* yttrium gold oxide YAuO<sub>2</sub> (P2/c): r²SCAN volume 15.9 Å³/atom
* cobalt titanium selenide CoTiSe (F-43m), non-spin-polarized: r²SCAN volume 14.8 Å³/atom
* silver telluride AgTe<sub>3</sub> (Im-3m): r2SCAN+rVV10 volume 28.0 Å³/atom [observed: AgTe3 (R3m): volume = 28.44 Å³/atom (diffraction)]
* ScCdCuTl<sub>2</sub>Te<sub>4</sub> (Cm): r²SCAN volume 30.6 Å³/atom
* goethite (FeO(OH)) (Pnma): r2SCAN+rVV10 volume 8.5 Å³/atom [observed: volume = 8.63 Å³/atom (273 K, diffraction)]
* SrC<sub>3</sub>Cl (P2<sub>1</sub>/m): r²SCAN volume 14.5 Å³/atom
* indium vanadium oxide InV<sub>7</sub>O<sub>18</sub> (R32): r2SCAN+U volume 21.3 Å³/atom
* aluminum tungsten oxide AlWO<sub>3</sub> (R3c): r2SCAN+U volume 10.3 Å³/atom